PBE predicts that the (100) face of Sr4Bi2O (space group I4/mmm, no. 139) (slab thickness = 10.1 Å) has a conduction band minimum below the vacuum level of 2.61 eV.
PBE gives a film, in (10-10) orientation, of Co (around 11 angstroms thick, outermost cobalt swapped out for iron) an average nearest-neighbor distance of 2.460 Å, a thickness between the outermost atoms of 9.247 Å and a dNN between a substituted site and the rest of the film of 2.457 Å.
LDA predicts that the (11-20) face of GaBP2 (space group R3m, no. 160) (slab thickness = 5.3 Å) has a calculated bandgap energy of 0.00 eV.
EAM (force field) gives Ni2CuAu5 (space group P2/m) a polycrystalline shear modulus in the Voigt-Reuss-Hill approximation of 35.80 GPa, a modulus of elasticity (Hill average) of 99.60 GPa, a maximum phonon frequency at Γ (simulation cell) of 202.0 cm-1, a mixing enthalpy with respect to R-3m NiCu3 and R-3m NiAu3 of -43.89 meV atom⁻¹, a Poisson's ratio (Voigt–Reuss–Hill average) of 0.391 and an aggregate compressional wave velocity VP of 3.531 km/s.
PBEsol gives Al4GaB7N12 (space group P3m1, no. 156) a volume per atom of 7.8 Å³ per atom.
PBE gives a film, in (010) orientation, of PtGe (roughly 7 angstroms thick) an electron work function of 4.75 eV.
In experiments on SnO2 (phase not stated), the electron affinity is 4.3 eV (conduction band minimum relative to vacuum). r2SCAN gives the (110) surface of SnO2 (space group I-42d) (8.3 Å film) a conduction band minimum below the vacuum level of 6.48 eV.
Experimentally, bulk GeO2 (rutile, P42/mnm) has a band gap of 4.68 eV (10 K, optical absorption). PBE gives the (001) face of cristobalite-type GeO2 (space group P41212, no. 92) (slab thickness = 18.0 Å) a calculated lowest direct band-gap energy E_dir of 2.193 eV.
HSE06@PBE predicts that the (10-11) face of C (space group R-3, no. 148) (H-capped slab of thickness 10.2 Å) has a conduction band minimum below the vacuum level of 0.77 eV.
LDA predicts that InGaAl2N4 (space group Pm) (remark: doubtful: it includes the strain energy of another functional's geometry) has an enthalpy of formation of -1.01 eV/atom.
PBE+D3(BJ) gives a neutral Bi monovacancy (V_Bi) (site 1 of 3) in BiSbTe3 (space group P1, no. 1) (30-atom supercell) an average outward movement of the atoms coordinating the defect site of -0.017 Å and a largest host-atom relaxation distance of 0.454 Å.
PBEsol predicts that a B atom occupying a C lattice site (B_C) (site 1 of 2) in ordered Sn0.25Si0.75C (space group R3m, no. 160) (at a (111) biaxial strain of -0.5% (ordered structure's axes), site fraction 1/16) (remark: doubtful) has a M_tot per cell of 0.000 μB and a highest spin moment of any atom of 0.000 μB.
r2SCAN gives the (100) face of BaPtSi3 (space group I4mm, no. 107) (slab thickness = 4.4 Å) (remark: doubtful: it includes the strain energy of another functional's geometry) an E_surf of 0.82 J m-2.
PBEsol predicts that Au2CuSn3 (space group Cmc21, no. 36) has an enthalpy of formation of -0.08 eV/atom.
SevenNet-l3i5+D3(BJ) (machine-learned potential) gives a sheet of 4H-SnS2 (space group P63mc) (2 layers) an energy of cleavage of 0.33 J m-2.
r2SCAN predicts that ordered In0.5Ga0.5N (space group P3m1, no. 156) has a volume per atom of 13.5 Å³ per atom.